Calculated properties

Experimentally, PtSn4 (orthorhombic PtSn4, Ccce) has a work function of 4.7 eV (film, (010) face, photoemission secondary electron cut-off). WC gives the (001) surface plane of orthorhombic PtSn₄ [#68] (9.8 Å thick) a work function of 4.2 eV.
DFT-PBE predicts that orthorhombic Tl₂Ga₂SeS₃ [#28] (remark: doubtful: it includes the strain energy of another functional's geometry) has a formation energy of -0.6 eV per atom.